With GGA-PBE, we obtain for a (110) slab of AuGaAl (F-43m, #216) (8.6 Å film) a density of states within about 0.2 eV of the Fermi energy of 0.430 states/eV per atom.
With PBE+D3(BJ), we obtain for CuO (P42/mmc) a density of states within about 0.2 eV of the Fermi energy of 0.563 states/eV per atom and a Fermi velocity averaged over the Fermi surface of 2.926 10⁵ m/s.
With LDA, we obtain for the (001) surface of FeB (Cmcm) (8.9 Å film) a density of states within about 0.2 eV of the Fermi energy of 0.825 states/eV per atom, a spin polarization P close to the Fermi level of -55.56 % and a maximum site-projected spin moment of 1.548 μ_B.
With GGA-PBE, we obtain for PdNiGe (P3m1, #156) a density of states within about 0.2 eV of the Fermi energy of 0.507 states/eV per atom.
With r²SCAN, we obtain for the (0001) surface of Ti (P6/mmm) (14.9 Å film) a density of states within about 0.2 eV of the Fermi energy of 0.833 states/eV per atom.
Calculations on L10 NiFe with r²SCAN yield a density of states within about 0.2 eV of the Fermi energy of 0.566 states/eV per atom, a Fermi velocity averaged over the Fermi surface of 5.370 10⁵ m/s, a spin polarization P close to the Fermi level of -51.21 % and a maximum site-projected spin moment of 2.831 μ_B. Experimentally, NiFe (alloy, Fm-3m) has an ordered moment of 2.6 μB (for Fe, neutron diffuse scattering).
Calculations on L1₁-ordered PtCu with GGA-PBE yield a density of states within about 0.2 eV of the Fermi energy of 0.439 states/eV per atom and a Fermi velocity averaged over the Fermi surface of 7.314 10⁵ m/s.
With GGA-PBEsol, we obtain for a (001) slab of C49 titanium disilicide (7.2 Å film) (remark: doubtful) a density of states within about 0.2 eV of the Fermi energy of 0.462 states/eV per atom.
Calculations on PtPd2Ni3Si3 (Amm2, #38) with r²SCAN yield a density of states within about 0.2 eV of the Fermi energy of 0.239 states/eV per atom.
Calculations on a nanosheet of vanadium diselenide (P-3m1, #164) (3 layers) with rev-vdW-DF2 yield a density of states within about 0.2 eV of the Fermi energy of 0.794 states/eV per atom.
With LDA, we obtain for a (11-20) slab of V2CO (R-3m, #166) (5.8 Å film) a density of states within about 0.2 eV of the Fermi energy of 0.714 states/eV per atom.
Calculations on SnCuO2 (P4/nmm) with GGA-PBEsol yield a density of states within about 0.2 eV of the Fermi energy of 0.336 states/eV per atom.
With rev-vdW-DF2, we obtain for a (001) slab of Hf2TiN3 (Immm, #71) (4.7 Å film) a density of states within about 0.2 eV of the Fermi energy of 0.730 states/eV per atom.
With r2SCAN+rVV10, we obtain for a sheet of WReS4 (Cm) (1 layer) a density of states within about 0.2 eV of the Fermi energy of 0.462 states/eV per atom.
With r2SCAN+rVV10, we obtain for MoRuP (P-62m, #189) a density of states within about 0.2 eV of the Fermi energy of 0.936 states/eV per atom.
With GGA-PBEsol, we obtain for a (010) slab of TiMo2 (P2_1/m, #11) (6.6 Å film) a density of states within about 0.2 eV of the Fermi energy of 1.089 states/eV per atom.
Calculations on a nanosheet of TaSSe (P2_1/m, #11) (3 layers) with rev-vdW-DF2 yield a density of states within about 0.2 eV of the Fermi energy of 0.480 states/eV per atom.
With GGA-PBE, we obtain for a slab cut parallel to the (010) plane of IrNiSi2 (about 12 Å thick (on the ordered crystal's own axes), with Ru for the outermost Ir) a density of states within about 0.2 eV of the Fermi energy of 0.379 states/eV per atom.
With GGA-PBEsol, we obtain for the (100) surface of CaSb2 (Cmcm) (9.1 Å film) a density of states within about 0.2 eV of the Fermi energy of 0.452 states/eV per atom.
With GGA-PBEsol, we obtain for a (111) slab of Mn3Ge (Pm-3m, #221) (6.2 Å film) a density of states within about 0.2 eV of the Fermi energy of 1.372 states/eV per atom, a spin polarization P close to the Fermi level of -0.56 % and a maximum site-projected spin moment of 1.993 μ_B.
With LDA, we obtain for a (111) slab of IrSi2 (Fm-3m, #225) (9.8 Å film) a density of states within about 0.2 eV of the Fermi energy of 0.607 states/eV per atom.
With AM05, we obtain for the (0001) surface of Zr3Al (P63/mmc) (10.0 Å film) a density of states within about 0.2 eV of the Fermi energy of 1.494 states/eV per atom.
With GGA-PBE, we obtain for a (110) slab of RuCo3Al4 (P4/mmm, #123) (10.1 Å film) a density of states within about 0.2 eV of the Fermi energy of 0.720 states/eV per atom.
Calculations on TiNbN2 (I4_1/amd, #141) with GGA-PBE yield a density of states within about 0.2 eV of the Fermi energy of 0.451 states/eV per atom.
Calculations on a slab cut parallel to the (110) plane of KHg2 (about 11 Å thick) with r²SCAN (remark: doubtful) yield a density of states within about 0.2 eV of the Fermi energy of 0.443 states/eV per atom.
With GGA-PBE, we obtain for a (001) slab of B20 manganese monosilicide (6.8 Å film) a density of states within about 0.2 eV of the Fermi energy of 0.604 states/eV per atom, a spin polarization P close to the Fermi level of -30.25 % and a maximum site-projected spin moment of 2.686 μ_B.
Calculations on a (010) slab of PdNiSi (Amm2, #38) (11.2 Å film) with GGA-PBEsol yield a density of states within about 0.2 eV of the Fermi energy of 0.346 states/eV per atom.
With r2SCAN+rVV10, we obtain for a nanosheet of Hf4SeS3Te4 (P3m1, #156) (1 layer) a density of states within about 0.2 eV of the Fermi energy of 0.130 states/eV per atom.
Calculations on a (11-20) slab of YAuZn4 (P6/mmm, #191) (4.4 Å film) with r2SCAN+rVV10 (remark: doubtful) yield a density of states within about 0.2 eV of the Fermi energy of 0.585 states/eV per atom.
Calculations on the (110) surface of MoGeSi (I4mm) (9.2 Å film) with rev-vdW-DF2 yield a density of states within about 0.2 eV of the Fermi energy of 0.536 states/eV per atom.
Calculations on a nanosheet of chromium antimony trisulfide (P3m1, #156) (3 layers) with LDA yield a density of states within about 0.2 eV of the Fermi energy of 0.474 states/eV per atom, a spin polarization P close to the Fermi level of 78.56 % and a maximum site-projected spin moment of 2.648 μ_B.
Calculations on the (11-20) surface of HfZr (P-6m2) (6.3 Å film) with PW91 (remark: doubtful) yield a density of states within about 0.2 eV of the Fermi energy of 1.102 states/eV per atom.